With LDA, we obtain for Al1 Zr3 (#221) (at p = 4 GPa) a volume of 19.1 Å³ per atom. Experimentally, Al1 Zr3 (Pm-3m) at ambient pressure has a volume of 21.18 Å³/atom (diffraction).